First-principles data

## V2Co [P-3m1]
PBEsol+SOC results
magnetic moment: 0.32 μB/atom

## WIr8 [I4/mmm]
HSE12s results
calculated band gap: 0.00 eV

## Zr2TaCu3 [P4/mmm]
PET-OMat-S (machine-learned potential) results
remark: without LO-TO splitting
highest optical phonon frequency at Γ: 168 1/cm

## Cu2CdSiS4 [C2]
DFT (PBEsol) results
energy relative to the I-42m ordering: 18.56 meV per atom

## Si6H18F2N2Pd [C2/m]
r2SCAN+rVV10+SOC results
formation enthalpy: -0.25 eV/atom

## MnTiF6 (manganese(II) hexafluorotitanate) [Fm-3m], -1.5% biaxial strain in the (111) plane, other dimensions held
PBEsol+DMFT results
largest long-lived d-shell local moment in the paramagnetic state: 4.883 μ_B
maximum equal-time d-shell moment: 4.894 μ_B

## Mg2SnS4 [I-42m]
GLLB-SC results
harmonic mean of the directional hole effective masses: 0.888 m0

## Zr5Ge3 [P63/mcm], -1% biaxial strain in the (0001) plane
PET-MAD-S 1.6 (machine-learned potential) results
average volume per atom: 19.6 Å^3/atom

## RbAuS2 [Cmcm]
DFT (PBEsol) results
formation enthalpy: -0.59 eV/atom

## ordered In0.5Ga0.5S0.5Te0.5 [Ima2], at 1.5 GPa
PBE0 results
average volume per atom: 26.1 Å^3/atom

## SrS (strontium sulphide) [Pm-3m], at 1.5 GPa
hybrid DFT (HSE06) results
average volume per atom: 23.6 Å^3/atom
measured: SrS (Fm-3m) at ambient pressure: volume = 27.26 Å³/atom (diffraction)

## Mg2NiGaO6 [R3]
GAM results
density of electronic states g(E) within roughly 0.2 eV on either side of the Fermi level: 0.546 states/eV per atom
spin polarization near the Fermi level: -87.13 %
largest atomic spin magnetic moment: 0.200 μ_B

## RbMgCrCl6 [P312], spins ferromagnetic
B3LYP results
largest atomic spin magnetic moment: 2.915 μ_B

## AgCo4Ni3 [C2/m]
PBEsol+DMFT results
largest long-lived d-shell local moment in the paramagnetic state: 1.140 μ_B
maximum equal-time d-shell moment: 1.717 μ_B
quasiparticle mass renormalization: 2.888

## LiSr2CuO4 [P4/mmm], on the lattice of LiSr2AgO4
DFT (r2SCAN) results
calculated Eg^dir: 0.849 eV

## W2NbS5Te [P3m1]
HSE06+D3(BJ) results
bulk modulus K: 74 GPa